Calculated properties

compound; space group; case; functional; remark; result; measured
rhombohedral SbI3; -; -; PBE+D3(BJ); -; volume 40 A^3/atom; volume = 42.20 Å³/atom (diffraction)
orthorhombic perovskite TiBaO3; -; -; GW (G0W0@PBE); -; computed band gap Eg 4.0 eV; TiBaO3 (perovskite, P4mm): band gap = 3.3 eV (approximate)
low cristobalite (SiO2); -; -; LAK; doubtful: it includes the strain energy of another functional's geometry; energy relative to the Cc phase -1.36 meV atom⁻¹; -
WTaSe2S2; -; nanosheet; PET-OMat-S (machine-learned potential); -; formation energy from the elements -0.8 eV atom⁻¹; -
2H-WSe2; P63/mmc; -3% biaxial strain in the (0001) plane; GFN1-xTB (tight binding); -; "energy relative to the unstrained structure 22.78 meV atom⁻¹; mean in-plane stress σ∥ (positive = tensile) -6.802 GPa"; -
spinel Al2CdO4; -; -; DFT-LDA; -; effective mass of electrons 0.29 m0; -
rock-salt ZnTe; Fm-3m; -; DFT (PBE); -; "density 6.669 g/cc; ⟨dNN⟩ 2.886 Å; lattice parameter along the a axis 5.771 Å; shortest Zn–X distance (X any atom) 2.886 Å"; ZnTe (zincblende, F-43m): density = 5.636 g/cm³
wurtzite ZnS; P63mc; started as wurtzite; DFT (PBEsol); -; energy relative to the Cm phase 1.57 meV atom⁻¹; -
tetragonal B3Al2Sb5; I-4m2; -1% biaxial strain in the (001) plane; optB88-vdW; -; computed band gap Eg 0.3 eV; -
monoclinic TiMgO3; C2/m; -; rigid-ion Morse (force field); "doubtful: it relaxed to a cell whose proportions differ from the given one's by over 8%; without LO-TO splitting"; highest optical phonon frequency at Γ 815 cm⁻¹; TiMgO3 (R-3): highest zone-centre phonon = 714 cm⁻¹ (powder, 293 K, Raman spectroscopy)
YScAlN3; Imm2; -; DFT (PBEsol); -; volume 11 A^3/atom; -
α-GdB3O6; -; -; PBE+U; -; "lattice parameter along the a axis 9.845 Å; lattice parameter b 8.180 Å; c-axis length 6.307 Å; β (conventional cell) 126.9 deg"; b = 8.026 Å (295 K, Rietveld refinement of X-ray powder diffraction, on the paper's own axes)
cubic BiCs3; Fm-3m; at 2 GPa; DFT (PBE); -; orientationally averaged effective hole mass (harmonic average) 0.600 m0; -
hexagonal ReVS2Se2; P-6m2; -; PET-OMat-S (machine-learned potential); doubtful: it includes the strain energy of another functional's geometry; formation energy from the elements -0.5 eV atom⁻¹; -
tetragonal InAl; P4/mmm; -; PET-OMat-S (machine-learned potential); doubtful: it relaxed to a cell whose proportions differ from the given one's by over 8%; volume 22 A^3/atom; -
monoclinic Al3Sc5N8; C2/m; -; PET-OMat-S (machine-learned potential); without LO-TO splitting; highest optical phonon frequency at Γ 696 cm⁻¹; -